First-principles data

r2SCAN predicts that SrHfPd2 (110) in P4/mmm, No. 123 (7.2 Å slab) has an avg. NN distance rNN of 2.826 Å, a geometric slab thickness excluding atomic radii of 5.888 Å and a smallest interatomic separation of 2.648 Å.
PET-MAD-S 1.6 (machine-learned potential) predicts that N substituting for S in Ta14AuS2 in R-3 (1 in 4) has a ΔE_sub of 0.37 eV.
PBEsol predicts that a neutral Se monovacancy (V_Se) in scheelite-type CaSeO4 (calculated in a cell of 24 atoms) has a M_tot per cell of 2 μ_B and a largest atomic spin magnetic moment of 0.343 μ_B.
mBEEF gives MgPtPdAl (110) in F-43m, No. 216 (8.7 Å slab) (remark: doubtful: it includes the strain energy of another functional's geometry) a specific surface energy of 1.29 J m⁻².
r²SCAN+SOC gives Hf2Ge in P-62m, No. 189 a density of states within about 0.4 eV of the Fermi energy of 0.463 states/eV per atom.
PBEsol gives TiCo3 (10-10) in P63/mmc, No. 194 (10.9 Å slab) a work function Φ of 4.77 eV.
HSE06 gives Ce2Ni2Al3Si5 in Cm, No. 8 (remark: doubtful: the average over energy may be far from the value at the Fermi level itself, and can even change the other way) a density of states within about 0.4 eV of the Fermi energy of 0.491 states/eV per atom.
r2SCAN gives Hf2Au3 (110) in I4/mmm, No. 139 (7.3 Å slab) a specific surface energy of 1.42 J m⁻².
HISS gives CaAg2GaS4 (100) in I-42m, No. 121 (6.8 Å slab) a computed bandgap energy of 0.00 eV.
HSE06 gives a (010) film of Nb3Pd (~9 Å thick ({110} of the parent cubic lattice), outermost Nb replaced by Zr) a density of states within about 0.2 eV of the Fermi energy of 0.942 states/eV per atom.
HSE06 predicts that the (010) surface of CuHgInTe3 in Cm (11.1 Å film) has a conduction band minimum below the vacuum level of 3.90 eV.
HSE06 predicts that LaAuZnAs2 (11-20) in P3m1, No. 156 (6.5 Å slab) has a conduction band minimum below the vacuum level of 3.41 eV.
HSE06 predicts that ZrRhCuSi2 in I-4m2, No. 119 (remark: doubtful: it includes the strain energy of another functional's geometry) has a formation energy per atom of -0.85 eV/atom.
rMS-RPBEl predicts that a (101) film of Ca2LaAu2 (≈8-Å-thick layer, indices in the ordered crystal's lattice basis) has a work function Φ of 2.73 eV.
HSE06 predicts that Hf5Zn3 (110) in P4/mmm, No. 123 (9.0 Å slab) has a density of states within about 0.2 eV of the Fermi energy of 0.807 states/eV per atom.
LDA predicts that ZrNi2Cu (100) in I4/mmm, No. 139 (5.7 Å slab) has a density of states within about 0.2 eV of the Fermi energy of 0.967 states/eV per atom.
PBEsol predicts that a neutral P-on-As antisite (site 2 of 2) in InGa7P6As2 in Cm (32-atom cell) has a computed largest eigenvalue gap in the neighborhood of the Fermi level of 1.080 eV and a computed energy of the lowest unoccupied state relative to the highest occupied state of 1.080 eV.
PBEsol predicts that Ga replacing Al (Ga_Al) in BaZn3Al4 in P4/mmm, No. 123 (1 out of 16) has a density of states within about 0.4 eV of the Fermi energy of 0.348 states/eV per atom.
BEEF-vdW predicts that In replacing Ga (In_Ga) (next to 4 As) in Ga3Al3P4As2 in P-4m2, No. 115 (1 out of 12) (remark: doubtful: it includes the strain energy of another functional's geometry) has a ΔE_sub of 0.54 eV.
r2SCAN predicts that Er substituting for Sr in infinite-layer SrCuO2 in P4/mmm (1 in 8) has a density of states within about 0.4 eV of the Fermi energy of 0.156 states/eV per atom, a spin polarisation near the Fermi level of -1.47 %, a M_tot per cell of 2.991 μ_B and a largest atomic spin magnetic moment of 2.941 μ_B.
PBEsol+D3 gives NaLiO2 in Cm, No. 8 a volume per atom of 10.1 Å^3/atom.
r2SCAN gives Cu replacing Co (Cu_Co) in Fe3Co4Ge in P4/mmm, No. 123 (1 out of 16) an a of 4.032 Å, a lattice constant c of 5.710 Å, a mean dopant-site bond length (CN = 8) of 2.486 Å and a ΔV_atom/V_atom of 0.337 %.
LDA+SOC predicts that a (001) film of Ta2W3 (~8 Å thick ({100} of the parent cubic lattice), outermost W replaced by Mo) has a work function Φ of 4.18 eV.
TM predicts that Sn3O4 in P21/c, No. 14 has a computed largest eigenvalue gap in the neighborhood of the Fermi level of 1.793 eV and a computed energy of the lowest unoccupied state relative to the highest occupied state of 1.793 eV. In experiments on Sn3O4 (P21/c), the band gap is 2.61 eV (nanostructure, diffuse reflectance).